Calculated properties

* Tl2MgCaBrCl5 (space group P1), at 4 GPa: HSE06 calculated smallest direct gap 4.408 eV
* H5NI2 (space group Imm2): PBEsol+D3(BJ) calculated smallest direct gap 3.711 eV
* TiAgCuFr2S4 (space group C222), +2% uniaxial strain along [010]: TPSS calculated smallest direct gap 2.050 eV
* SnF4 (space group I-43m): GLLB-SC calculated smallest direct gap 6.343 eV
* CdCN2 (space group R-3m), -1% biaxial strain in the (0001) plane: GW (G0W0@HSE06) calculated smallest direct gap 4.317 eV
* NbBiO4 (space group Cmc21): WC calculated smallest direct gap 2.780 eV; vs experiment: NbBiO4 (P-1): optical gap = 3.36 eV (at an unstated temperature, by diffuse reflectance, on a polycrystal)
* CdPb4S5 (space group I4): HSE06 calculated smallest direct gap 1.562 eV
* Be2Li2PSb (space group P4mm): M06-2X calculated smallest direct gap 3.318 eV
* AcHgO6I (space group P312), +1% biaxial strain in the (10-10) plane: HSE06 calculated smallest direct gap 3.131 eV
* Al2Ga4BAs7 (space group R3m), on the lattice of Ga4Al2BP7: WC calculated smallest direct gap 0.372 eV
* 2H-SiC (space group P63mc), +1.5% shear strain between [1-100] and [0001]: SCAN calculated smallest direct gap 4.474 eV; vs experiment: unstrained SiC (3C, F-43m): smallest direct gap = 6.0 eV (298 K)
* Sn2SrN2 (space group R-3m), on the lattice of CaSn2N2: HSE06+D3(BJ) calculated smallest direct gap 1.742 eV
* MgTlO6I (space group P312), at 16 GPa: M08-SO calculated smallest direct gap 6.242 eV
* BaKSeBr (space group P4/mmm), on the lattice of KBaSeCl: LDA calculated smallest direct gap 1.915 eV
* RbH2I (space group Pmmn), on the lattice of CsH2I: HSE06 calculated smallest direct gap 5.301 eV
* Sn2MgBeP4 (space group I-42m): HSE06 calculated smallest direct gap 1.630 eV, hole mass (harmonic mean over directions) 0.266 m_e
* InNaSe2 (space group P-3m1): HISS calculated smallest direct gap 2.468 eV
* AlB2P2As (space group Imm2): rSCAN calculated smallest direct gap 0.563 eV
* Al2Ga3P2Sb3 (space group R3m), -0.5% biaxial strain in the (0001) plane: LDA (remark: doubtful: the gap is so narrow that the bands may be crossed or inverted) calculated smallest direct gap 0.135 eV
* chalcopyrite CuBSe2 (space group I-42d), -1.5% uniaxial strain along [001]: CAM-B3LYP calculated smallest direct gap 5.195 eV
* Zn2CdMgS4 (space group Amm2): r²SCAN calculated smallest direct gap 2.461 eV
* Li4Cs2Br5Cl (space group I-42m), +1.2% shear strain between [100] and [001]: PBEsol+D3(BJ) calculated smallest direct gap 4.487 eV
* PbRhMnTi (space group F-43m): HISS (remark: doubtful) calculated smallest direct gap 1.669 eV
* CuPt-ordered Ga2PAs (space group R3m): TASK calculated smallest direct gap 2.113 eV; vs experiment: GaP0.5As0.5 (alloy, F-43m): smallest direct gap = 2.04 eV (polycrystal, 1e+17 carriers per cm³, 300 K, electroreflectance)